DFT results

Calculations on C6H8CdClO3P [C2/c] with r2SCAN+rVV10 yield a cell volume per atom of 10.7 Å³ per atom. In the lab, C6H8CdClO3P (C2/c) shows a volume of 11.03 Å³/atom (diffraction). Calculations on Ba₂MgHfSe₅ [Cmc2₁] with r2SCAN+SOC yield a bandgap (r2SCAN, SOC included) of 1.08 eV. With r²SCAN, we obtain for Ca₃Mg₄Si₄ [Immm] a Fermi-level DOS projected onto Ca 3d orbitals (per eV per Ca atom) of 0.15 and a Fermi-level DOS projected onto Si 3p orbitals (per eV per Si atom) of 0.11. With r²SCAN, we obtain for ZrPdP [Pnma] a L* of 75, a CIELAB red-green coordinate a* of 1, a CIELAB b* of 3 and a chroma (C*ab) of 3. With r²SCAN, we obtain for SiO2 [I-43m] a VB1–VB2 splitting of 0.00 eV. Calculations on YSe₂S [Cmcm] with r2SCAN+rVV10 yield a DOS(EF) of 0.15 per eV per atom. Calculations on V4Mn3Ir [Pmmm] with r²SCAN yield a calculated band gap of 0.00 eV. With r²SCAN, we obtain for Zr₂Rh₅Pt [Pbam] a R at λ = 450 nm of 56 %, a R at λ = 550 nm of 47 %, a R at λ = 633 nm of 54 % and a R at λ = 650 nm of 58 %. Calculations on Ag₂GaGeS₄ [I4̄] with r²SCAN yield a cell volume per atom of 22.6 Å³ per atom. Calculations on Zr₆AgC₄ [Cmcm] with r²SCAN yield a resistivity–mean free path product along the worst axis of 50.8 ×10⁻¹⁶ Ω m². Calculations on ilmenite-type TlSbO₃ with r2SCAN+rVV10 yield an electron occupation of the 6s subshell per thallium atom of 1.7, a DOS-weighted average of E − E_VBM over occupied Tl 6s states of -3.19 eV, an electron occupation of the 6p subshell per thallium atom of 0.7, a DOS-weighted average of E − E_VBM over occupied Tl 6p states of -3.10 eV, an electron occupation of the 5s subshell per antimony atom of 0.7 and a DOS-weighted average of E − E_VBM over occupied Sb 5s states of -8.78 eV. Calculations on Mg₂Al₁₇ [R3̄m] with r²SCAN yield a real part ε1 of the complex permittivity for 633 nm light of -45 and an imaginary part of the relative permittivity at 633 nm of 24. Calculations on Fe₂Rh [Cmcm] with r²SCAN yield a cell volume per atom of 12.9 Å³ per atom. Calculations on Ir2ZrAl [I4/mmm] with r²SCAN yield an ε2 at 3 eV excluding the intraband (Drude) term of 18 and an ε2 at 5 eV excluding the intraband (Drude) term of 14. With r²SCAN, we obtain for Nb₅Ru₆Pd [Immm] a DOS(EF) of 0.72 per eV per atom. Calculations on Ca8PtIn2 [C2/m] with r²SCAN yield a stiffness matrix element C11 of 43.1 GPa, a stiffness matrix element C12 of 17.8 GPa, a stiffness matrix element C13 of 21.1 GPa, a stiffness matrix element C22 of 59.0 GPa, a stiffness matrix element C23 of 19.4 GPa and a stiffness matrix element C33 of 48.8 GPa.